K₂CuNbS₄ [Fddd] | PBE0 | unit cell dimension a: 5.577 angstrom | b lattice parameter: 13.339 angstrom | cell length c: 23.403 angstrom; vs measured: a = 5.585, b = 13.132, c = 23.126 Å (diffraction, on the paper's own axes)
CoP₃ [Im-3] | GGA-PBE | unit cell dimension a: 7.723 angstrom; vs measured: a = 7.707 Å (skutterudite, 298 K)
YGa [Cmcm] | LAK | unit cell dimension a: 4.372 angstrom | b lattice parameter: 10.999 angstrom | cell length c: 4.129 angstrom; vs measured: a = 4.302, b = 10.86, c = 4.073 Å (on the paper's own axes)
KSbSe2 [P-1] | HSE06+D3 | unit cell dimension a: 6.286 angstrom | b lattice parameter: 6.295 angstrom | cell length c: 12.227 angstrom | lattice angle α: 99.65 degrees | unit cell parameter beta: 99.00 degrees | lattice angle γ: 103.14 degrees
AlB2-type LuB₂ | vdW-DF-cx | unit cell dimension a: 3.223 angstrom | cell length c: 3.671 angstrom; vs measured: a = 3.246, c = 3.704 Å (hexagonal)
B2 LaMg | LDA | unit cell dimension a: 3.860 angstrom; vs measured: a = 3.965 Å (CsCl type, 298 K)
Zn2GeO4 [R-3] | vdW-DF2 | unit cell dimension a: 14.667 angstrom | cell length c: 9.823 angstrom; vs measured: a = 14.19, c = 9.46 Å (R-3)
B27-TiB | GGA-PBEsol | unit cell dimension a: 6.058 angstrom | b lattice parameter: 3.033 angstrom | cell length c: 4.527 angstrom; vs measured: a = 6.14, c = 4.57 Å (polycrystal, Debye-Scherrer X-ray powder diffraction, on the paper's own axes)